DFT results

CuPt-ordered In0.5Al0.5P; mBJ; calculated widest band gap in the vicinity of the Fermi level: 2.098 eV; calculated ε(lowest unoccupied) − ε(highest occupied): 2.098 eV [experimental value: In0.5Al0.5P (alloy, F-43m): smallest direct gap = 2.61 eV (film, 6e+17 carriers per cm³, p-type cladding layer in laser structure, photoreflectance)]
Mg3SSeTe [#44], S-site As, sublattice concentration 1/5; r2SCAN; calculated widest band gap in the vicinity of the Fermi level: 1.768 eV; calculated ε(lowest unoccupied) − ε(highest occupied): 0.695 eV
ordered Ga0.5Al1.5O3 [#146]; LDA; calculated widest band gap in the vicinity of the Fermi level: 4.362 eV; calculated ε(lowest unoccupied) − ε(highest occupied): 4.362 eV [experimental value: Ga0.5Al1.5O3 (alloy, R-3c): band gap = 7.88 eV (film, XPS energy-loss onset)]
LuGaO3 [#156], Lu-site Zr, -3.6% biaxial strain in the (0001) plane (indexed on the ordered cell), 25% Zr doping; HSE06; calculated widest band gap in the vicinity of the Fermi level: 3.315 eV; calculated ε(lowest unoccupied) − ε(highest occupied): 0.000 eV